Simulation summary

LaScAl2O6 [R32, rhombohedral] by PBEsol → volume per atom 10.2 Å3/atom
LiPF6 [R-3, rhombohedral] by PET-OMat-S (machine-learned potential) → volume per atom 11.7 Å3/atom
LiMn5F12 [Cmmm, orthorhombic] by PBE+U → volume per atom 13.0 Å3/atom
TaMo3N4 [R-3m, rhombohedral], at 1.5 GPa by r²SCAN → volume per atom 10.2 Å3/atom
InTe [P6_3/mmc, hexagonal] by PET-OMAD-S+D3(BJ) (machine-learned potential) → volume per atom 32.9 Å3/atom [measured: InTe (Fm-3m): volume = 29.22 Å³/atom (diffraction)]
zinc-blende AlP [F-43m], +1.5% uniaxial strain along [001] by LDA → volume per atom 20.3 Å3/atom
As [Pm-3m] by PBE → volume per atom 20.4 Å3/atom [measured: As (R-3m): volume = 21.53 Å³/atom (diffraction)]
Sn2CGe [P-4m2, tetragonal], at 2 GPa by r²SCAN → volume per atom 21.4 Å3/atom